GGA-PBEsol run on TaMnGe [P-62m] finished: unit-cell edge length a = 6.413 Å, lattice parameter c = 3.530 Å, D_calc = 12.22 g/cc, average nearest-neighbor distance = 2.474 Å, shortest interatomic distance = 2.371 Å
r²SCAN run on SrY2Al9 [R-3m], Zr incorporated on the Sr sublattice, on 1 of 4 sublattice sites finished: unit-cell edge length a = 5.619 Å, lattice parameter c = 26.38 Å, mean dopant-site bond length (CN = 20) = 3.471 Å, atomic volume change ΔΩ/Ω_0 = -1.104 %
r²SCAN run on CdHgSeTe [P3m1], Sb incorporated on the Se sublattice (site 1 of 3), on 1 of 9 sublattice sites finished: unit-cell edge length a = 4.508 Å, lattice parameter c = 22.12 Å, mean dopant-site bond length (CN = 4) = 2.731 Å, atomic volume change ΔΩ/Ω_0 = 0.686 %
r²SCAN+D3(BJ) run on VSe2 [P63/mmc] finished: unit-cell edge length a = 3.364 Å, lattice parameter c = 24.86 Å
r²SCAN run on Ga2AsSb [P1], Te incorporated on the As sublattice (site 2 of 2), on 1 of 8 sublattice sites finished: unit-cell edge length a = 4.229 Å, cell parameter along the b axis = 7.289 Å, lattice parameter c = 7.277 Å, mean dopant-site bond length (CN = 4) = 2.739 Å, atomic volume change ΔΩ/Ω_0 = 2.901 %
GGA-PBEsol run on GdH2O2Cl [P21/m] finished: unit-cell edge length a = 6.154 Å, cell parameter along the b axis = 3.689 Å, lattice parameter c = 6.579 Å; vs measured: a = 6.18, b = 3.757, c = 6.734 Å (293 K, X-ray diffraction, on the paper's own axes)
r²SCAN run on gamma-Nb4N3 [I4/mmm] finished: unit-cell edge length a = 4.395 Å, lattice parameter c = 8.619 Å; vs measured: a = 4.386, c = 8.683 Å (γ)
r²SCAN run on InGa5As3Sb3 [Cm] finished: unit-cell edge length a = 21.86 Å, cell parameter along the b axis = 4.230 Å, lattice parameter c = 7.325 Å, lattice angle β of the conventional cell = 109.4 °
HSE run on GaAl4PAs4 [Cm] finished: unit-cell edge length a = 20.72 Å, cell parameter along the b axis = 3.990 Å, lattice parameter c = 5.635 Å, D_calc = 3.764 g/cc, average nearest-neighbor distance = 2.425 Å, lattice angle β of the conventional cell = 105.8 °
r²SCAN run on Hf5BN4 [I4/m], O incorporated on the N sublattice, on 1 of 12 sublattice sites finished: unit-cell edge length a = 7.265 Å, lattice parameter c = 4.570 Å, mean dopant-site bond length (CN = 6) = 2.365 Å, atomic volume change ΔΩ/Ω_0 = 0.164 %
r²SCAN run on IrSn [P-3m1], Si incorporated on the Sn sublattice, on 1 of 18 sublattice sites finished: unit-cell edge length a = 3.948 Å, lattice parameter c = 5.650 Å, mean dopant-site bond length (CN = 6) = 2.426 Å, atomic volume change ΔΩ/Ω_0 = -1.784 %
r²SCAN run on CaPt4Al6 [P-6m2] finished: unit-cell edge length a = 7.283 Å, lattice parameter c = 4.006 Å
r²SCAN run on inverse spinel MgIn2O4 [Imma], Ge incorporated on the In sublattice (6-fold site), on 1 of 8 sublattice sites finished: unit-cell edge length a = 6.227 Å, cell parameter along the b axis = 6.320 Å, lattice parameter c = 8.756 Å, mean dopant-site bond length (CN = 6) = 1.937 Å, atomic volume change ΔΩ/Ω_0 = -1.828 %
r²SCAN run on Na2CdPbO4 [P2/m], Al substituting for Pb, 1 in 4 finished: unit-cell edge length a = 5.714 Å, cell parameter along the b axis = 3.251 Å, lattice parameter c = 5.764 Å, mean dopant-site bond length (CN = 6) = 1.987 Å, atomic volume change ΔΩ/Ω_0 = -3.746 %
r²SCAN run on ilmenite-type ZnTiO3 [R-3], V substituting for Zn, 1 in 14 finished: unit-cell edge length a = 5.073 Å, lattice parameter c = 13.87 Å, mean dopant-site bond length (CN = 6) = 2.085 Å, atomic volume change ΔΩ/Ω_0 = 0.052 %
r²SCAN run on Sc2ZrNi4Si4 [Immm], Ge incorporated on the Si sublattice (9-fold site), 25% Ge doping finished: unit-cell edge length a = 3.828 Å, cell parameter along the b axis = 6.442 Å, lattice parameter c = 12.68 Å, mean dopant-site bond length (CN = 9) = 2.678 Å, atomic volume change ΔΩ/Ω_0 = 1.297 %
HSE06+D3 run on WMoS3Te [Pm] finished: unit-cell edge length a = 5.549 Å, cell parameter along the b axis = 3.225 Å, lattice parameter c = 13.20 Å, D_calc = 7.083 g/cc, average nearest-neighbor distance = 2.432 Å, lattice angle β of the conventional cell = 92.07 °
GGA-PBEsol run on Au5Zn4Ge [P4/mmm] finished: unit-cell edge length a = 3.204 Å, lattice parameter c = 15.40 Å, D_calc = 13.85 g/cc, average nearest-neighbor distance = 2.727 Å, shortest interatomic distance = 2.712 Å
r²SCAN run on Co4Pd3 [P3m1], Ir incorporated on the Co sublattice (site 2 of 8), 4.17% Ir doping finished: unit-cell edge length a = 2.653 Å, lattice parameter c = 29.62 Å, mean dopant-site bond length (CN = 12) = 2.633 Å, atomic volume change ΔΩ/Ω_0 = 0.694 %
GGA-PBEsol run on AgIn6Au5Sn3 [P1], Bi incorporated on the In sublattice (site 1 of 6), on 1 of 12 sublattice sites finished: unit-cell edge length a = 4.599 Å, cell parameter along the b axis = 8.061 Å, lattice parameter c = 10.39 Å, mean dopant-site bond length (CN = 10) = 3.162 Å, atomic volume change ΔΩ/Ω_0 = 1.178 %
r²SCAN run on K3Ag3Sb2 [R-3m], Se substituting for Sb, 1 in 8 finished: unit-cell edge length a = 6.132 Å, lattice parameter c = 22.63 Å, mean dopant-site bond length (CN = 3) = 2.637 Å, atomic volume change ΔΩ/Ω_0 = -1.221 %
r²SCAN+rVV10 run on ReCl3 [R-3m], S substituting for Cl (site 3 of 3), 1 in 18 finished: unit-cell edge length a = 10.24 Å, lattice parameter c = 19.86 Å, mean dopant-site bond length (CN = 2) = 2.303 Å, atomic volume change ΔΩ/Ω_0 = -1.304 %
r²SCAN run on CdZn3S2Te2 [Cm], Ag incorporated on the Zn sublattice (site 6 of 6), on 1 of 12 sublattice sites finished: unit-cell edge length a = 28.57 Å, cell parameter along the b axis = 4.074 Å, lattice parameter c = 7.252 Å, mean dopant-site bond length (CN = 4) = 2.638 Å, atomic volume change ΔΩ/Ω_0 = 0.428 %
r²SCAN run on BeY3CrS7 [P63], Sb incorporated on the S sublattice (site 2 of 3), on 1 of 14 sublattice sites (remark: not the ground state) finished: unit-cell edge length a = 9.620 Å, lattice parameter c = 6.096 Å, mean dopant-site bond length (CN = 2) = 2.715 Å, atomic volume change ΔΩ/Ω_0 = 2.543 %
r²SCAN run on Cs2IrOCl5 [Cmcm], Se substituting for O, 1 in 4 (remark: doubtful) finished: unit-cell edge length a = 7.192 Å, cell parameter along the b axis = 17.06 Å, lattice parameter c = 8.577 Å, mean separation between the doped site and its nearest neighbour (NN) = 2.272 Å, atomic volume change ΔΩ/Ω_0 = 1.481 %
r²SCAN run on Ag2H2OFI [P21], S incorporated on the F sublattice, on 1 of 4 sublattice sites finished: unit-cell edge length a = 5.011 Å, cell parameter along the b axis = 7.984 Å, lattice parameter c = 6.176 Å, mean dopant-site bond length (CN = 2) = 2.088 Å, atomic volume change ΔΩ/Ω_0 = 7.969 %
r²SCAN run on V16CdIr15 [I4/mmm] finished: unit-cell edge length a = 7.761 Å, lattice parameter c = 14.65 Å
r²SCAN run on BaMgPdAl [R3m] finished: unit-cell edge length a = 4.514 Å, lattice parameter c = 18.59 Å, D_calc = 4.481 g/cc, average nearest-neighbor distance = 2.853 Å, shortest interatomic distance = 2.612 Å
r²SCAN run on Mg3TiRh4 [P4/mmm], Pt incorporated on the Rh sublattice, on 1 of 16 sublattice sites finished: unit-cell edge length a = 4.346 Å, lattice parameter c = 6.196 Å, mean dopant-site bond length (CN = 14) = 2.856 Å, atomic volume change ΔΩ/Ω_0 = 0.262 %
r²SCAN run on PdTe2O5 [C2/c], Nb incorporated on the Te sublattice, on 1 of 8 sublattice sites finished: unit-cell edge length a = 12.05 Å, cell parameter along the b axis = 5.559 Å, lattice parameter c = 7.433 Å, mean dopant-site bond length (CN = 3) = 1.921 Å, atomic volume change ΔΩ/Ω_0 = -3.909 %
r²SCAN run on TaNbMoAl9 [Cm] finished: unit-cell edge length a = 9.260 Å, cell parameter along the b axis = 3.875 Å, lattice parameter c = 11.32 Å
r²SCAN run on LaCuO3 [R-3c], Mg incorporated on the La sublattice, 12.5% Mg doping finished: unit-cell edge length a = 5.448 Å, lattice parameter c = 13.19 Å, mean dopant-site bond length (CN = 9) = 2.494 Å, atomic volume change ΔΩ/Ω_0 = -1.329 %